formula  space group  case  experiment  method  remark  transverse wave speed cT in a polycrystalline solid [km/s]  elastic Debye temperature θD [K]
AlB4N5  R3m  -  -  GFN1-xTB (tight binding)  -  7.927  1368
Al4PAs3  R3m  -  -  LDA  -  3.573  423.8
GaAs  -  -  transverse speed of sound 3.35 km/s (single crystal, 300 K, piezoelectrically active shear mode), Debye temperature 345 K (calorimetric, low-temperature T^3 limit of the heat capacity)  Tersoff (force field)  -  2.694  316.1
LiGa2  Fm-3m  -  -  PBE  doubtful  1.167  150.6
cubic PbZrO3  Pm-3m  started as Pmmm  -  PBE  -  3.146  426.6
Al3As2Sb  P3m1  -  -  PBEsol  -  2.987  338.8
Sn2SiGeO8  Pmmn  -  -  MACE-MPA-0 (machine-learned potential)  -  4.062  611.4
NbMo  Pm-3m  -  Nb0.5Mo0.5 (alloy, bcc, Im-3m): Debye temperature 380 K (calorimetric)  PBE  -  2.932  382.0
YSc2N3  P21/m  -  -  SevenNet-l3i5 (machine-learned potential)  -  5.004  707.5
CdSc2S4  Ama2  -  -  MACE-MPA-0 (machine-learned potential)  -  2.697  316.0
ordered Ga0.5Al0.5N  Pmn2_1  -  -  PBE  -  4.892  722.5
RhCo  Imma  -  -  MACE-MPA-0 (machine-learned potential)  -  3.384  477.8